Computed values

| crystal | space group | case | theory | remark | result | observed |
|---|---|---|---|---|---|---|
| zinc oxide ZnO | - | (10-10)-oriented film, approximately 11 Å thick, with Ni on the outermost Zn sites | DFT-PBE | - | vacuum work function 5.37 eV | - |
| LaYNb2O8 | C2 | Mo substituting for Nb (site 2 of 2), 1 in 4 | DFT-PBEsol | doubtful | maximum local spin moment 0.715 Bohr magnetons | - |
| indium aluminum phosphide InAlP2 | No. 26 | neutral missing Al atom (v_Al), 32-atom supercell, referenced to the pure elements | DFT-PBEsol | - | E_f 4.95 eV | - |
| intermetallic Nb3Cd | No. 223 | - | DFT-PBEsol | - | ΔEf 0.17 eV atom⁻¹ | - |
| titanium aluminum nitride TiAlN2 | No. 156 | (11-20) face, film thickness 7.9 Å | DFT-PBEsol | - | mean nearest-neighbour (NN) spacing 1.872 Å; z_max − z_min of the slab's atomic positions 6.457 Å; shortest interatomic distance 1.807 Å | - |
| SiGeO4 | Cmmm | (010) surface, 15.5 Å film | DFT-PBE | - | electron affinity 5.64 eV | - |
| Na2SnSe3 | P-1 | - | MACE-MPA-0 (machine-learned potential) | - | ΔEf -0.78 eV atom⁻¹ | - |
| tungsten molybdenum selenide WMoSe4 | No. 12 | - | PBE+D3(BJ) | - | ΔEf -0.62 eV atom⁻¹ | - |
| 1T-PtSe2 | P-3m1 | sheet, 3 layers | DFT-PBEsol | - | calculated band gap 0.00 eV | PtSe2 (1T bilayer, P-3m1): band gap = 0.62 eV (few layers, film, 2 layers, scanning tunneling spectroscopy) |
| LiScNCl | No. 160 | - | DFT-PBEsol | - | shear modulus (VRH average) 40.00 GPa; Hill-averaged Young's modulus 101.3 GPa; C11 191.9 GPa; C12 60.91 GPa; C13 23.45 GPa; C33 97.96 GPa | - |
| GeSb2SeTe3 | No. 160 | - | LDA+SOC | doubtful: it includes the strain energy of another functional's geometry | ΔEf -0.13 eV atom⁻¹ | - |
| Zr2CS MAX phase | - | neutral missing C atom (v_C), 32-atom supercell, referenced to the pure elements | DFT-r2SCAN | - | E_f 3.46 eV | - |
| Cr2SbTe | No. 187 | - | DFT-PBEsol | - | density of states N(E) averaged over approximately EF ± 0.2 eV 0.627 states/eV per atom; average vF 3.900 10⁵ m/s; spin polarisation near the Fermi level 27.11 %; maximum local spin moment 2.889 Bohr magnetons | - |
| tantalum niobium nitride TaNbN2 | No. 187 | neutral Ta-on-Nb antisite defect (Ta_Nb), periodic cell with 36 atoms | DFT-PBEsol | - | density of states N(E) averaged over approximately EF ± 0.4 eV 0.188 states/eV per atom | - |
| Sb4SeS2Te3 | No. 1 | - | r²SCAN+D3(BJ) | doubtful: it includes the strain energy of another functional's geometry | ΔEf -0.17 eV atom⁻¹ | - |
| intermetallic Mg3Au | No. 194 | Cd substitutional on Mg (Cd_Mg) (11-fold site), (0001)-oriented, in-plane biaxial strain of -0.8%, 1 of 24 sites doped | DFT-r2SCAN | - | density of states N(E) averaged over approximately EF ± 0.4 eV 0.280 states/eV per atom | - |